Calculated properties

| Formula | Symmetry | System | Method | Remark | Result | experiment |
|---|---|---|---|---|---|---|
| ordered RuGe0.25Si0.75 | R3 | - | DFT-HSE06 | - | calculated widest band gap in the vicinity of the Fermi level 0.721 eV; calculated highest occupied to lowest unoccupied eigenvalue gap 0.721 eV | - |
| ordered AlP0.8As0.2 | I-4 | - | MACE-MPA-0 (machine-learned potential) | - | cell volume per atom 21.2 A^3/atom | - |
| ordered In0.5Ga0.5AlO3 | Cm | - | MACE-MPA-0+D3(BJ) (machine-learned potential) | - | bulk modulus 158 GPa | - |
| TaNb2N5 | Cmc21 | - | DFT-PBE | - | m_h* (harmonic average over directions) 0.550 m_e | - |
| ordered W0.5Mo0.5Se1.5Te0.5 | P3m1 | Va_Se^{×} defect (site 6 of 6), 36-atom cell | PBE+D3(BJ) | doubtful | total spin moment per cell 0.120 Bohr magnetons; largest local magnetic moment (spin contribution) 0.032 Bohr magnetons | - |
| wurtzite GaP | - | (11-20) facet, 11.5 Å film | HSE06@PBE | - | calculated E_g 2.17 eV | GaP (P63mc): band gap 2.19 eV (nanostructure, film, 10 K, photoluminescence excitation) |
| CuAu-ordered AlGaAs2 | P-4m2 | - | GFN1-xTB (tight binding) | - | cell volume per atom 22.8 A^3/atom | - |
| TiNb2MoN4 | P-6m2 | (11-20) facet, 5.8 Å film | DFT-r2SCAN | - | work function Φ 3.65 eV | - |
| LaTiO3 | R-3c | - | MACE-MPA-0 (machine-learned potential) | - | E_form -3.38 eV/atom | - |
| 1T-TaS2 | P-3m1 | sheet, 2 layers | PBE+D3(BJ) | - | cleaving energy 0.61 J m-2 | - |
| ordered Mg0.5Zn0.5Se | P3m1 | Mg_i^{×} defect, 36-atom cell | DFT-PBE | - | maximum host-atom displacement 0.230 Å | - |
| beta-Mn2V2O7 | - | (010) facet, 12.8 Å film | DFT (LDA) | - | valence band maximum below the vacuum level 5.15 eV | Mn2V2O7 (phase not stated): ionisation energy 5.5 eV (n-type film, UPS) |
| SbBr3 | C2/m | sheet, 1 layer | HSE06@PBE | - | electron affinity χ 3.94 eV | - |
| ZrO2 | P42/nmc | Ta substituting for Zr, 1 in 8 | DFT-r2SCAN | - | substitution energy 3.48 eV | - |
| ordered In0.5Al0.5P0.5As0.5 | R3m | (11-20) facet, 6.1 Å film | DFT-PBE | - | valence band maximum below the vacuum level 5.16 eV | - |
| Hf2Mo2CN | Cmmm | S substituting for N, 1 in 4 | DFT-PBE | - | DOS within ~0.4 eV of E_F 0.623 states/eV per atom | - |
| IrCoNiSi6 | Imm2 | Va_Si^{×} defect (next to 1 Co, 1 Ir, 2 Ni and 6 Si), 36-atom cell | DFT-PBEsol | - | avg. 1NN radial relaxation around the defect (+ outward, − inward) -0.021 Å; maximum host-atom displacement 0.131 Å | - |
| BN | P-6m2 | isolated sheet, 4 layers | rev-vdW-DF2 | - | calculated lowest direct band-gap energy E_dir 4.399 eV | BN (hexagonal layered, P63/mmc): smallest direct gap 6.36 eV (film, 300 K, photocurrent excitation spectroscopy) |
| ordered Sn0.5Ge0.5 | P63/mmc | (11-20) facet, 4.1 Å film | DFT-PBE | - | γ_surf 0.37 J m-2 | - |
| Fe4Pt2NiPdB4 | Amm2 | - | PET-OMat-S (machine-learned potential) | doubtful: the cells may differ in a second way, such as a distortion that only some of them made, so their differences needn't come from the stated change | E_mix (ref. Fe2PtNiB2 and Fe2PtPdB2, both Fmm2) -18.02 meV per atom | - |
| antifluorite Na2Se | - | (110) facet, 4.8 Å film | HSE06@PBE | - | calculated E_g 2.95 eV | - |
| Hf3Ti2MoN6 | Pm | - | rSCAN | doubtful: it includes the strain energy of another functional's geometry | E_form -1.73 eV/atom | - |
| HgZn2Se3 | Imm2 | (100) facet, 6.1 Å film | DFT-PBEsol | - | average nearest-neighbor distance 2.433 Å; film thickness (nucleus to nucleus) 4.632 Å; min. internuclear distance 2.379 Å | - |
| Ga3P2Sb | Imm2 | - | MACE-MPA-0+D3(BJ) (machine-learned potential) | - | E_form -0.29 eV/atom | - |
| Ce3HfO8 | Pm-3m | - | HSE03 | - | calculated E_g 3.18 eV | - |
| ordered GeS0.25Se0.25Te0.5 | Pm | - | HSE06@PBE | - | calculated lowest direct band-gap energy E_dir 0.332 eV | - |
| MgRuSn4 | I4/mcm | Cd_Mg defect, 1 in 4 | DFT-PBE | - | cell length a 6.867 Å; unit-cell parameter c 11.41 Å; mean dopant-site bond length (CN = 10) 3.033 Å; relative variation of the volume per atom 0.784 % | - |
| ordered LiTa0.5Nb0.5O3 | R-3 | - | DFT-PBEsol | without LO-TO splitting | highest optical phonon frequency at Γ 891 cm⁻¹ | - |
| wurtzite HgSe | - | (11-20) facet, 8.9 Å film | SCAN | doubtful: it includes the strain energy of another functional's geometry | γ_surf 0.12 J m-2 | - |
| TaMoIr2Si2 | Pmc21 | - | SevenNet-l3i5 (machine-learned potential) | - | E_form -0.71 eV/atom | - |
| TiNbN2 | Pmm2 | C_N defect (next to 4 Nb and 2 Ti), 25% C | DFT-r2SCAN | - | DOS within ~0.4 eV of E_F 0.627 states/eV per atom | - |
| ordered SnPtSe1.5S2.5 | - | isolated sheet | DFT-PBEsol | doubtful: it includes the strain energy of another functional's geometry | mixing energy relative to isostructural SnPtS4 and SnPtSe4 sheets 15.23 meV per atom | - |